GGA-PBEsol gives ScAsSe3 (space group P21/m) an average volume per atom of 23.8 Å3/atom. rVV10 gives Sn2SSeTe2 (space group P3m1) (ε_biax = +1% in the (0001) plane) (remark: doubtful: it relaxed to a cell whose proportions differ from the given one's by over 8%) an average volume per atom of 28.7 Å3/atom. GGA-PBEsol gives Al4NbZr (space group F-43m) (ε_biax = -0.5% in the (001) plane) an average volume per atom of 16.3 Å3/atom. SevenNet-0 (machine-learned potential) gives BiAgNa2 (space group Cmcm) an average volume per atom of 28.2 Å3/atom. HSE gives V3Zn6Al2Ga (space group C2/m) an average volume per atom of 13.9 Å3/atom. rev-vdW-DF2 gives Pt3PdTi4Ge4 (space group P-43m) an average volume per atom of 17.8 Å3/atom. rVV10 gives OF2 (space group I41/amd) (remark: doubtful: two programs disagree under rVV10) an average volume per atom of 15.7 Å3/atom. SevenNet-l3i5+D3(BJ) (machine-learned potential) predicts that TaCuO3 (space group R-3c) has an average volume per atom of 11.1 Å3/atom. r²SCAN gives GaInRb2S4 (space group P2/m) an average volume per atom of 24.0 Å3/atom. GGA-PBEsol predicts that In2TeS (space group Pmn21) (-1% uniaxial strain along [001]) (remark: doubtful: it relaxed to a cell whose proportions differ from the given one's by over 8%) has an average volume per atom of 27.5 Å3/atom. r²SCAN predicts that AgLa2Si3 (space group P-6m2) has an average volume per atom of 22.8 Å3/atom. GGA-PBEsol predicts that HfCdF6 (space group Fm-3m) (at 16 GPa) has an average volume per atom of 16.2 Å3/atom. SCAN+rVV10 gives t-ZrO2 (at 10 GPa) an average volume per atom of 10.7 Å3/atom. Experiment gives ZrO2 (P42/nmc) at ambient pressure a volume of 11.16 Å³/atom (diffraction). SCAN gives KLiSe (space group P4/nmm) an average volume per atom of 24.2 Å3/atom. When it is measured, the volume is 24.62 Å³/atom (diffraction). HSE predicts that Cd5Pt (space group Cmmm) has an average volume per atom of 19.6 Å3/atom. SevenNet-l3i5 (machine-learned potential) predicts that Al3AgAs2Se2 (space group P-4m2) has an average volume per atom of 24.6 Å3/atom.